DFT results

| crystal | symmetry | case | functional | theoretical band gap [eV] | expt. |
|---|---|---|---|---|---|
| LuBiV2O8 | I-4, tetragonal | - | DFT (PBEsol) | 2.3 | - |
| V2MoRu | Fm-3m | - | SG4 | 0.0 | - |
| TiPt2S3Se3 | Cm, monoclinic | - | HSE06+D3(BJ) | 1.1 | - |
| scheelite-type zirconium silicate | - | at 15 GPa | SCAN+rVV10 | 5.0 | ZrSiO4 (I41/amd) at ambient pressure: band gap 7.1 eV (estimate from synchrotron-excited luminescence spectra) |
| HgSnSe | Cmme | - | SCAN+rVV10 | 0.0 | - |
| CsZnBiF6 | P312, trigonal | - | hybrid DFT (HSE06) | 5.9 | - |
| 1T-VSe2 | P-3m1 | +1.6% biaxial strain in the (0001) plane, other dimensions held | DFT (PBEsol) | 0.0 | - |
| YLu3S8 | P1, triclinic | - | DSH | 3.2 | - |